Calculated properties

A-type lanthanum oxide, neutral O vacancy defect (VO) (6-fold site), 30 atoms/cell | PBE | mean outward NN displacement Δr around the defect: 0.069 Å | maximum host-atom displacement Δr_max: 0.069 Å
zirconia (ZrO2) [Ccce], with -3.6% equibiaxial strain applied parallel to (110) | PBEsol | computed maximum gap around the Fermi energy: 3.771 eV | computed energy separation between the highest filled and lowest empty states: 3.771 eV [observed: unstrained ZrO2 (phase not stated): band gap 5.8 eV (indirect)]
ordered In0.25Al0.25Ga0.5As0.5Sb0.5 [Pm] | mBJ | electron band mass: 0.12 m₀
β-silicon nitride [P63/m], (0001) slab, 5.8 Å thin film | HSE06@PBE | ionization energy: 7.07 eV
ScAl3O6 [R3], Ti substitutional on Sc (TiSc), substituted fraction x = 1/4 | PBEsol+U | total magnetic moment per cell: 1 Bohr magnetons | largest atomic spin magnetic moment: 0.890 Bohr magnetons
ordered CuIn0.5Al1.5 [Fmm2], (110) slab, 6.5 Å thin film | PBE (remark: doubtful) | density of electronic states g(E) within roughly 0.2 eV on either side of the Fermi level: 0.288 states/eV per atom
Ag3Au2CuSn6 [R-3] | optB88-vdW (remark: doubtful: it includes the strain energy of another functional's geometry) | mixing energy relative to Au5CuSn6 and Ag5CuSn6 in the R-3 structure: -14.04 meV per atom
Mg3CuO4 [Pm-3m], Au substitutional on Mg (AuMg), substituted fraction x = 1/12 | PBEsol | density of electronic states g(E) within roughly 0.4 eV on either side of the Fermi level: 0.318 states/eV per atom
molybdenum mononitride (MoN) [P63/mmc], (11-20) slab, 5.7 Å thin film | vdW-DF-cx | computed band gap: 0.00 eV [observed: bulk MoN (hexagonal, ordered, P63mc): band gap 0 eV (a metal, no gap)]
3R-molybdenum diselenide [R3m], 2D sheet, 2-layer stack | rev-vdW-DF2 | electron affinity: 4.11 eV
Nb3Al8 [C2/m], Zn substitutional on Al (ZnAl) (site 2 of 4), substituted fraction x = 1/24 | PBE | energy of substitution: 0.41 eV
pyrochlore lanthanum zirconate | MACE-MPA-0 (machine-learned potential) | volume: 14.7 Å3/atom [observed: volume 14.35 Å³/atom (diffraction)]
scandium tantalate (ScTaO4) [I41md] | PBEsol (remark: without LO-TO splitting) | maximum zone-center phonon frequency (no LO-TO splitting): 847 1/cm
ReCoP [Pnma], (010) surface, 7.6 Å film | WC | work function φ: 5.15 eV
TiRu2Cu [P4/mmm], (110) slab, 4.3 Å thin film | PBE | density of electronic states g(E) within roughly 0.2 eV on either side of the Fermi level: 0.961 states/eV per atom
selenium (Se) [P3121], substitutional Sb impurity (SbSe), -0.8% biaxial strain in the (0001) plane, 1/27 doping | PET-OMat-S (machine-learned potential) | energy of substitution: 0.07 eV
ordered CdS0.25Se0.25Te0.5 [R3m] | PET-OMat-S (machine-learned potential) | bulk modulus: 40 GPa
Zn3SSeTe [Cm], (010) surface, 8.2 Å film | HSE06@PBE | electron affinity: 3.40 eV
ReO3-type molybdenum trioxide [Pm-3m], neutral Cu interstitial (Cu_i), O-rich limit, 32-atom supercell | r2SCAN | energy of formation: -0.03 eV
chalcopyrite-type zinc tin antimonide, (110) slab, 8.9 Å thin film | HSEsol | computed band gap: 0.50 eV [observed: bulk ZnSnSb2 (chalcopyrite, I-42d): band gap 0.4 eV (298 K)]
HfSSe [P-3m1], 2D sheet, 1 layer thick | PBE+D3(BJ) | ⟨dNN⟩: 2.588 Å | vertical height h between the lowest and highest atoms: 3.035 Å | a-axis length: 3.676 Å
omega-phase zirconium, (0001) slab, 14.5 Å thin film | ADP (force field) | specific surface energy: 1.28 J m-2 [observed: Zr (α (hcp), P63/mmc): mean surface energy 1.9 J/m²]
cadmium silicon arsenide (CdSiAs2) [R3m], (11-20) slab, 8.3 Å thin film | LDA | computed band gap: 0.33 eV [observed: bulk CdSiAs2 (I-42d): band gap 1.6 eV]
ordered Mg0.5Cd0.25Zn0.25Te [P3m1], Sb substitutional on Cd (SbCd), substituted fraction x = 1/4 | WC (remark: doubtful: the moment doesn't fit the electron count, so bands are partly filled on this k-mesh) | total magnetic moment per cell: 0.720 Bohr magnetons | largest atomic spin magnetic moment: 0.387 Bohr magnetons